## Ca3PCl3 perovskite
r2SCAN+rVV10 results
D_calc: 2.37 g/cm³
energy above the convex hull of competing phases: -29 meV per atom
atomization energy per atom: 4.38 eV/atom

## kotoite-type cadmium orthoborate
r2SCAN (on a learned potential's structures, which DFT didn't relax again where its forces were small, with any size correction from that potential's own relaxations) results
Cu interstitial migration energy Em: 0.60 eV

## antimony pentoxide (C2/c, No. 15), neutral O monovacancy, O-rich conditions
r²SCAN results
E_form: 2.54 eV

## Cs3Hg2F7 (I4/mmm, No. 139)
r²SCAN results
volume per atom: 21.0 A^3/atom

## BaSr2SiO5 (I4/mcm, No. 140)
a learned potential, on slabs that it relaxed and DFT didn't results
⟨γ⟩_Wulff (MLIP-relaxed slabs, not DFT-relaxed): 1.17 J m-2
relative area of the predominant {hkl} family on the equilibrium crystal shape (ECS), from MLIP-optimized slabs without DFT reoptimization: 48 %
equilibrium crystal shape (ECS) flatness (slabs relaxed by ML potential, not DFT): 1
equilibrium morphology elongation (slabs optimised with an ML potential, not with DFT): 1.09
Wulff shape sphericity (MLIP-relaxed slabs, no DFT relaxation): 0.94

## Si: the Si(001) surface with 2 Br and 2 Si added, structure 16c039
PBEsol results
relative energy (starting structure = 0): -2.03 eV

## SrB2O4 (Pbcn)
r²SCAN results
self-trapped hole (STH) binding energy: 1.01 eV
hole polaron level above the VBM: 2.43 eV

## copper diselenide (Pnnm, No. 58)
r²SCAN results
E_form: -0.13 eV/atom
observed: formation enthalpy -43.1 kJ/mol, or -0.149 eV per atom (at 298 K, by calorimetry)

## LuCuGe (Pnma, No. 62)
PBEsol results
volume per atom: 17.1 A^3/atom

## MgRh2Sn (Fm-3m, No. 225)
r²SCAN results
E_form: -0.67 eV/atom

## silver aluminum sulfide (P3m1, No. 156)
r2SCAN+rVV10 results
E_form: -0.85 eV/atom

## o-phosphorus pentoxide
r²SCAN results
D_calc: 2.66 g/cm³
energy above the convex hull of competing phases: 7 meV per atom
atomization energy per atom: 5.11 eV/atom
observed: density 2.7 g/cm³ (orthorhombic); P4O10 (phase not stated): cohesive energy 6734.3 kJ/mol (298 K)

## Rb2SrHgF6 (P21/c, No. 14)
LDA results
E_form: -2.87 eV/atom

## beryllium molybdate (P3121, No. 152)
r²SCAN results
volume per atom: 14.3 A^3/atom

## cation-initiated In2PAs on AlGa3Sb4 under +0% strain
PBEsol results
magnitude of the barrier-layer strain εb: 2.36 %

## ThTeF2 (Pmmn, No. 59)
HSE06 results
computed smallest valence-to-conduction band separation at the same k-point: 2.15 eV

## ThTeClF (P21/m, No. 11)
r2SCAN+D4 results
computed band-gap energy: 1.62 eV

## SnS, doped with 10^19.6 cm⁻³ Li, grown at 450 °C with anion share 1
HSE (33% exact exchange) defect energies in mass action results
log₁₀(p/cm⁻³): 19.60
log10 of the compensating charge density in e/cm³: 15.01
supersaturation (μ − μ_sat): -0.0759 eV

## MnGa4 (Im-3m), (110) surface, no spin
r²SCAN results
workfunction: 3.61 eV

## K4PbF6 (R-3c, No. 167)
r²SCAN results
E_form: -2.77 eV/atom

## AlN: AlN with 1 O and 2 Si added, and 2 Al removed, in charge state −2, structure ea95c9
PBEsol results
relative energy (starting structure = 0): 0.64 eV

## Sr2BeBr6 (C2, No. 5)
r2SCAN+U ΔSCF, scaled to measurement results
estimated lowest Eu²⁺ 4f→5d absorption energy: 3.12 eV

## InGeAsO6 (P312, No. 149)
r2SCAN+rVV10 results
D_calc: 6.35 g/cm³
energy above the convex hull of competing phases: -25 meV per atom
atomization energy per atom: 4.74 eV/atom

## HfO2: polar orthorhombic HfO2 with 1 La and 2 O added, and 1 Hf removed, in charge state −1, structure 5f8e46
PBEsol results
relative energy (starting structure = 0): 1.40 eV

## cation-initiated In2PSb on GaSb under +0.1% strain
PBEsol results
magnitude of the barrier-layer strain εb: 1.30 %

## NiRhSi (P-62m, No. 189), (11-21) slab
RPBE results
E_ads(C) from RPBE: 2.38 eV

## LiSnBr3 (R3c, No. 161)
r2SCAN+rVV10 results
volume per atom: 28.8 A^3/atom

## aluminum arsenate (I41md, No. 109), (110) slab
r2SCAN+rVV10 results
surface energy σ: 1.35 J m-2

## SrFe2As2 (I4/mmm)
r²SCAN results
maximum atomic magnetic moment μ_max: 2.86 μ_B
Js: 0.00 T
absolute value of the spin polarization at EF: 0.0 %
energy advantage of parallel spin alignment over the best alternative arrangement: -226 meV per magnetic atom
observed: ordered moment 0.94 μB (for Fe)

## BaNd2CoS5 (I4/mcm, No. 140)
r²SCAN results
E_form: -2.00 eV/atom

## beta-lithium orthovanadate
r²SCAN results
self-trapping energy EST for electrons: 0.94 eV
separation between the self-trapped electron level and the bottom of the conduction band: 1.98 eV
depth of the self-trapped electron level on V: 1.98 eV

## cesium nonachlorodibismuthate (P-3m1, No. 164)
r2SCAN+rVV10 results
volume per atom: 33.0 A^3/atom